With PBE, we obtain for Y3LuO6 in R3, no. 146 ((0001) in-plane biaxial strain of +1.2%) (remark: doubtful) a directionally averaged hole effective mass (harmonic mean) of 1.479 m_0. With r²SCAN+rVV10, we obtain for a 2D sheet of WSeTe a directionally averaged hole effective mass (harmonic mean) of 0.443 m_0. Calculations on a 2D sheet of Ge2TeSe with PBE yield a directionally averaged hole effective mass (harmonic mean) of 0.232 m_0. With LDA, we obtain for Cs3Ca2Cl7 in I4/mmm (remark: doubtful) a directionally averaged hole effective mass (harmonic mean) of 2.268 m_0. Calculations on FeAsCl in Pmn2_1, no. 31 with LDA yield a directionally averaged hole effective mass (harmonic mean) of 1.406 m_0. With PBE+D3(BJ), we obtain for CaAs2O6 in P-31m, no. 162 (remark: doubtful) a directionally averaged hole effective mass (harmonic mean) of 3.463 m_0. With LDA, we obtain for a 2D sheet of BiSbSe3 (+2.25% equibiaxial in-plane strain) a directionally averaged hole effective mass (harmonic mean) of 0.746 m_0, a total energy per atom referenced to zero strain of 7.398 meV atom⁻¹ and an average in-plane stress σ_2D (+ tensile, − compressive) of 1.928 N/m. With LDA, we obtain for PbZnO2 in P4mm, no. 99 (uniaxial [110] strain of +2.4%) (remark: doubtful) a directionally averaged hole effective mass (harmonic mean) of 0.836 m_0. With LDA, we obtain for HgCl in I4/mmm, no. 139 (+2% (100) biaxial strain, out-of-plane dimension fixed) (remark: doubtful) a directionally averaged hole effective mass (harmonic mean) of 0.756 m_0. Calculations on GaB5N3P3 in P-6m2, no. 187 (at 2 gigapascals) with rev-vdW-DF2 yield a directionally averaged hole effective mass (harmonic mean) of 0.197 m_0. With PBE, we obtain for Sn3Si5 in C2/c, no. 15 (using the Ge3Si5 cell parameters) (remark: doubtful: the gap is so narrow that the bands may be inverted) a directionally averaged hole effective mass (harmonic mean) of 0.185 m_0. Calculations on Li2CuW2O8 in P-1, no. 2 (uniaxial [100] strain of -1.5%) with PBE yield a directionally averaged hole effective mass (harmonic mean) of 1.440 m_0, a maximum site-projected spin moment of 0.601 Bohr magnetons, a total energy per atom referenced to zero strain of 1.123 meV atom⁻¹ and a uniaxial normal stress (compression negative) of -1.774 GPa. In experiments on Li2CuW2O8 (P-1), the ordered moment is 0.65 μB (for Cu, at 1.5 K, by neutron diffraction, on a polycrystal).